formula  space group  case  method  remark  result  experimental value
trigonal Hf$_{2}$TiO$_{6}$  P$\bar{3}$m1  in the Hf$_{2}$ZrO$_{6}$ lattice  GGA-PBE  -  computed E$_{gap}$ 1.7 eV  -
orthorhombic BiSbTe$_{3}$  Pmc2$_{1}$  (001) in-plane biaxial strain of +1.6%  HSE06@PBE  -  computed min. direct gap 0.754 eV  -
hcp Ag  P63/mmc  -  WC  -  density of states within about 0.2 eV of the Fermi energy 0.285 states/eV per atom; average Fermi velocity 13.39 10⁵ m/s  -
orthorhombic ordered Hf$_{0.25}$Zr$_{0.75}$O$_{2}$  Pmm2  [100], [010] shear strain component = +4.5%  GGA-PBEsol  -  electron effective mass m* 0.77 m_0  -
MgZnHf2O6  R3  -  SevenNet-0 (machine-learned potential)  -  lowest optical phonon frequency at Γ (imaginary shown as negative) 106.4 cm-1  -
cubic Li$_{2}$InHg  Fm$\bar{3}$m  at 2 GPa  r²SCAN  -  atomic volume 17 A^3/atom  -
orthorhombic ordered Ge$_{0.375}$Si$_{0.625}$  Pmm2  (001) in-plane biaxial strain of +2%  GFN1-xTB (tight binding)  -  E$_{strain}$ 6.478 meV/atom; average in-plane normal stress (+ tensile, − compressive) 2.216 GPa  -
orthorhombic ordered WGe$_{0.5}$Si$_{1.5}$  Amm2  (001) in-plane biaxial strain of -0.75%  GGA-PBEsol  -  lattice constant a 4.534 Å; lattice parameter b 4.535 Å; c-axis length 7.934 Å; density ρ 10.68 g/cm3; mean nearest-neighbor separation 2.604 Å; shortest Si–X distance (X in the first shell) 2.594 Å  -
rhombohedral In$_{4}$GaAl$_{2}$As$_{7}$  R3m  -  MACE-MPA-0 (machine-learned potential)  without LO-TO splitting  highest phonon wavenumber at q = 0 (without LO–TO splitting) 332 cm-1  -
monoclinic NiAl$_{2}$In  P2/m  under biaxial strain of +2.4% in the (001) plane, other dimensions fixed  GGA-PBE  -  mean nearest-neighbor separation 2.655 Å; shortest In–X distance (X in the first shell) 2.623 Å; maximum first-shell In–neighbour separation r$_{max}$ 3.127 Å  -
tetragonal ordered Rb$_{0.6}$Na$_{0.4}$Br  I4/mmm  (001) in-plane biaxial strain of +4.5%  PBE+rVV10L  -  computed min. direct gap 3.551 eV  -
rhombohedral ordered AlP$_{0.25}$As$_{0.5}$Sb$_{0.25}$  R3m  under uniaxial strain of +1% in the [0001] direction, other dimensions fixed  r²SCAN  without LO-TO splitting  highest phonon wavenumber at q = 0 (without LO–TO splitting) 425 cm-1  -
monoclinic ordered Ga$_{2.5}$Al$_{0.5}$NP$_{2}$  Cm  [010] axis strained uniaxially by -2%  HSE06@PBE  -  computed E$_{gap}$ 1.0 eV  -
monoclinic Zr$_{4}$PtZn  C2/m  -  WC  doubtful: it includes the strain energy of another functional's geometry  heat of formation -0.5 eV per atom  -
hexagonal-diamond Ge  P63/mmc  +1.5% biaxial strain in the (0001) plane, other dimensions held  SevenNet-l3i5 (machine-learned potential)  without LO-TO splitting  highest phonon wavenumber at q = 0 (without LO–TO splitting) 215 cm-1  unstrained Ge (4-layer polytype, P63/mmc): highest zone-centre phonon = 299 cm⁻¹ (powder, Raman)
orthorhombic ordered InTe$_{0.5}$S$_{0.5}$  Fmmm  (100) in-plane biaxial strain of -2%  r²SCAN  -  atomic volume 29 A^3/atom  -
NbMoO4  -  sheet, +3.6% biaxial strain in its plane  GGA-PBE  -  vacuum work function 7.7 eV  -
orthorhombic Mn$_{2}$Fe$_{2}$N  Cmmm  [001] axis strained uniaxially by -0.75%  DFT-LDA  -  magnetization M 1.7 μ_B/atom  -
triclinic Ca$_{4}$Mn$_{2}$Fe$_{7}$O$_{17}$  P1  -  PBE+U  -  atomic volume 12 A^3/atom  -
cubic Ac$_{2}$ZnSn  Fm$\bar{3}$m  -  PET-OMat-S (machine-learned potential)  -  polycrystalline P-wave velocity 2.784 km/s; polycrystalline transverse sound velocity 1.413 km/s; θ$_{D}$^el 148.1 K  -
tetragonal ordered Sn$_{0.1}$Si$_{0.4}$Ge$_{0.5}$  I$\bar{4}$  [001] axis strained uniaxially by +0.5%  optB86b-vdW  -  electron effective mass m* 0.26 m_0  -
NaLiSiH6  F-43m  -  PET-OMAD-S (machine-learned potential)  -  heat of formation -0.1 eV per atom  -
hexagonal TaMoPt$_{2}$Se$_{8}$  P$\bar{6}$m2  -  rev-vdW-DF2  -  density of states within about 0.4 eV of the Fermi energy 0.546 states/eV per atom  -
monoclinic ordered IrAuGa$_{1.5}$Al$_{1.5}$  Pm  [001] axis strained uniaxially by +1.6%  PET-MAD-S 1.6 (machine-learned potential)  -  E$_{strain}$ 2.141 meV/atom; applied uniaxial stress (σ > 0 for tension) 2.583 GPa  -